Calculated properties

[DFT (r2SCAN)] Tl3MnFeS4 [Cmm2]: magnetic moment = 0.00 μB/atom
[r2SCAN+U] FeRh2BO6 [Pnma]: formation energy = -1.56 eV/atom
[r2SCAN+rVV10] LiTl₂CoCl₆ [Fm3̄m]: magnetic moment = 0.00 μB/atom
[DFT (PBE)] TiCoGa [P6̄2m]: density = 7.16 g/cm³, energy above competing phases = -1 meV/atom, cohesive energy = 4.81 eV/atom, states at Fermi level = 0.38 per eV per atom
[DFT (r2SCAN)] BeF2 [I-43m]: volume = 16.0 Å³/atom [experiment: volume 17.24 Å³/atom (diffraction)]
[DFT (r2SCAN)] KGdPd₆O₈ [Pm3̄] (remark: the magnetic order is undecided): magnetic moment = 0.44 μB/atom
[DFT (r2SCAN)] K2Li4Te3 [Pnma]: density = 3.23 g/cm³, energy above competing phases = 41 meV/atom, cohesive energy = 2.85 eV/atom
[DFT (r2SCAN)] BaTh2S5 [I4/mcm]: volume = 25.9 Å³/atom
[r2SCAN+rVV10] stannite Cu2CdGeSe4 [I-42m]: magnetic moment = 0.00 μB/atom
[r2SCAN+rVV10] Li₂MnVO₄ [Imma]: volume = 8.8 Å³/atom
[DFT (r2SCAN)] VBe₂ [Fd3̄m]: volume = 9.7 Å³/atom
[r2SCAN+rVV10] bismuth oxide (Bi₂O₃) [Fd3̄m]: density = 8.85 g/cm³, energy above competing phases = 48 meV/atom, cohesive energy = 4.03 eV/atom [experiment: Bi2O3 (P21/c): cohesive energy 1735.6 kJ/mol, or 3.5977 eV per atom (298 K, standard enthalpy of atomisation); Bi2O3 (α (bismite), P21/c): density 9.37 g/cm³ (calculated from unit cell, X-ray density)]
[DFT (r2SCAN)] Sr3Lu2O6 [R-3c]: electronic permittivity by r2SCAN = 3.77
[r2SCAN+D4] CNSeI [Pnma]: formation energy = 0.47 eV/atom
[DFT (r2SCAN)] CeRh₂Si [Cmcm] (remark: the magnetic order is undecided): magnetic moment = 0.00 μB/atom
[DFT (r2SCAN)] K₂ZrSiO₅ [Pnma]: formation energy = -3.00 eV/atom